Calculated properties

In4Ga3ScN8 (space group Pm, monoclinic) by PBE => mass density 6.010 g/cm³, average distance from each atom to its closest neighbor 2.038 Å, unit-cell parameter a 5.947 Å, b-axis length 3.435 Å, unit-cell edge length c 11.16 Å, conventional unit cell angle β 90.05 degrees
Rb2WF4Cl2 (space group P4/mmm, tetragonal) by PBE => mass density 4.074 g/cm³, average distance from each atom to its closest neighbor 2.486 Å, unit-cell parameter a 4.231 Å, unit-cell edge length c 11.43 Å, average Rb-site bond length (8 nearest neighbors) 3.223 Å
NbSTe (space group P-3m1) by PBE+D3(BJ) => mass density 6.414 g/cm³, average distance from each atom to its closest neighbor 2.563 Å, unit-cell parameter a 3.496 Å, unit-cell edge length c 12.35 Å, average Nb-site bond length (6 nearest neighbors) 2.627 Å
HfTiS4 (space group P2_1/m, monoclinic) by r2SCAN => mass density 5.197 g/cm³, average distance from each atom to its closest neighbor 2.483 Å, unit-cell parameter a 6.434 Å, b-axis length 3.704 Å, unit-cell edge length c 9.985 Å, conventional unit cell angle β 107.8 degrees
InGa3N3As (space group Amm2) by r2SCAN => mass density 6.144 g/cm³, average distance from each atom to its closest neighbor 2.030 Å, unit-cell parameter a 3.448 Å, b-axis length 7.017 Å, unit-cell edge length c 9.852 Å, average N-site bond length (4 nearest neighbors) 2.070 Å
Pd3Au3Sn2 (space group Amm2, orthorhombic) by PBEsol => mass density 14.03 g/cm³, average distance from each atom to its closest neighbor 2.807 Å, unit-cell parameter a 4.682 Å, b-axis length 5.905 Å, Pd-site bond distance averaged over the first neighbor shell 2.857 Å
CoAl (space group Pmm2, orthorhombic), starting from the Pm structure by PBE => mass density 5.827 g/cm³, average distance from each atom to its closest neighbor 2.430 Å, unit-cell parameter a 3.063 Å, b-axis length 4.044 Å, unit-cell edge length c 7.905 Å, shortest distance between cobalt and a neighbouring atom 2.387 Å [observed: CoAl (Pm-3m): density = 6.07 g/cm³ (pycnometric)]
NaZnSb (space group P4/nmm, tetragonal) by PBEsol => mass density 4.880 g/cm³, average distance from each atom to its closest neighbor 2.903 Å, unit-cell parameter a 4.396 Å, unit-cell edge length c 7.399 Å, average Zn-site bond length (4 nearest neighbors) 2.748 Å [observed: a = 4.442 Å]
PtNiGeSi (space group P2_1/m, monoclinic) by PBEsol => mass density 10.45 g/cm³, average distance from each atom to its closest neighbor 2.361 Å, unit-cell parameter a 5.308 Å, b-axis length 3.543 Å, unit-cell edge length c 5.992 Å, conventional unit cell angle β 90.12 degrees
SmS (space group Fm-3m, cubic), +1% uniaxial deformation along [110] by PBEsol => mass density 6.553 g/cm³, average distance from each atom to its closest neighbor 2.844 Å, shortest bond length from Sm to its first coordination sphere 2.844 Å, maximum first-shell Sm–neighbour separation r_max 2.851 Å, mean strain normal to the load axis -0.265 % [observed: unstrained SmS (Fm-3m): density = 5.64 g/cm³ (pycnometry)]
CoAl2 (space group P-3m1, trigonal), ferromagnetic (0001) planes stacked antiferromagnetically by LDA => mass density 4.807 g/cm³, average distance from each atom to its closest neighbor 2.400 Å
GeC2O6 (space group C2, monoclinic) by PBE => mass density 3.833 g/cm³, average distance from each atom to its closest neighbor 1.428 Å, unit-cell parameter a 8.197 Å, b-axis length 4.125 Å, unit-cell edge length c 4.937 Å, conventional unit cell angle β 91.29 degrees